Simulation summary

DFT (PBEsol) run on lithium gallium aluminum oxide Li2GaAlO4 [Pc] finished: lattice constant a = 4.954 Å, lattice constant b = 6.331 Å, lattice constant c = 5.333 Å, density = 3.466 g/cm³, mean distance to the nearest neighbour = 1.841 Å, β of the conventional cell = 90.01 °
DFT (PBEsol) run on tungsten titanium oxide WTiO4 [Cmmm], uniaxial strain ∥ [001]: +2% finished: lattice constant a = 6.592 Å, lattice constant b = 6.811 Å, lattice constant c = 2.896 Å, density = 7.554 g/cm³, mean distance to the nearest neighbour = 1.971 Å, shortest distance from W to its first shell of neighbours = 1.953 Å
DFT (PBE) run on magnesium zinc oxide MgZnO2 [R3m] finished: lattice constant a = 3.270 Å, lattice constant c = 15.91 Å, density = 4.114 g/cm³, mean distance to the nearest neighbour = 1.991 Å, shortest distance from O to its first shell of neighbours = 1.985 Å, longest distance from O to its first shell of neighbours = 2.012 Å
DFT (PBE) run on MnFe2Ni3 intermetallic [P2/m] finished: lattice constant a = 4.347 Å, lattice constant b = 2.590 Å, lattice constant c = 6.209 Å, density = 8.143 g/cm³, mean distance to the nearest neighbour = 2.496 Å, β of the conventional cell = 91.74 °
DFT (PBE) run on murdochite-type Ni6MnO8 [Fm-3m] (remark: not the ground state) finished: lattice constant a = 8.394 Å, density = 6.009 g/cm³, mean distance to the nearest neighbour = 2.012 Å, shortest distance from Ni to its first shell of neighbours = 2.099 Å, longest distance from Ni to its first shell of neighbours = 2.107 Å; vs experiment: a = 8.32 Å (diffraction)
PBE+D3(BJ) run on SiCO4 [Cmmm], at 2 GPa finished: lattice constant a = 5.999 Å, lattice constant b = 6.257 Å, lattice constant c = 2.413 Å, density = 3.817 g/cm³, mean distance to the nearest neighbour = 1.624 Å, shortest distance from O to its first shell of neighbours = 1.578 Å
DFT (PBEsol) run on hafnium tungsten oxide HfWO5 [Cm], +1% biaxial strain parallel to (100) finished: lattice constant a = 13.10 Å, lattice constant b = 3.873 Å, lattice constant c = 3.943 Å, density = 7.345 g/cm³, mean distance to the nearest neighbour = 1.892 Å, shortest distance from W to its first shell of neighbours = 1.774 Å
DFT (r2SCAN) run on magnesium zinc oxide Mg2Zn3O5 [Cm], -2.4% biaxial strain parallel to (001) finished: lattice constant a = 10.42 Å, lattice constant b = 3.155 Å, lattice constant c = 7.934 Å, density = 4.644 g/cm³, mean distance to the nearest neighbour = 1.955 Å, shortest distance from O to its first shell of neighbours = 1.946 Å
PBE+U run on EuNi2Ga3 intermetallic [Cmcm] finished: lattice constant a = 10.16 Å, lattice constant b = 7.855 Å, lattice constant c = 5.156 Å
DFT (PBE) run on zirconium vanadium oxide Zr11VO24 [Pmm2], +1% biaxial strain parallel to (001) finished: lattice constant a = 7.335 Å, lattice constant b = 10.85 Å, lattice constant c = 5.251 Å, density = 5.714 g/cm³, mean distance to the nearest neighbour = 2.042 Å, shortest distance from O to its first shell of neighbours = 1.837 Å
DFT (PBEsol) run on Sb10 Te3 [R-3m], -1.5% biaxial strain parallel to (0001) finished: lattice constant a = 4.251 Å, lattice constant c = 74.94 Å, density = 6.797 g/cm³, mean distance to the nearest neighbour = 2.957 Å, shortest distance from Te to its first shell of neighbours = 3.002 Å, longest distance from Te to its first shell of neighbours = 3.400 Å; vs experiment: unstrained Sb10 Te3 (R-3m): a = 4.289, c = 75.51 Å (293 K, diffraction)
PBE+D3(BJ) run on germanium disulfide [P42/nmc], -1.5% biaxial strain parallel to (001) finished: lattice constant a = 3.431 Å, lattice constant c = 10.96 Å, density = 3.520 g/cm³, mean distance to the nearest neighbour = 2.237 Å, shortest distance from S to its first shell of neighbours = 2.237 Å, longest distance from S to its first shell of neighbours = 2.237 Å; vs experiment: unstrained GeS2 (P42/nmc): a = 3.469, c = 10.975 Å (powder, Rietveld refinement); unstrained GeS2 (orthorhombic, Fdd2): density = 2.94 g/cm³ (287 K)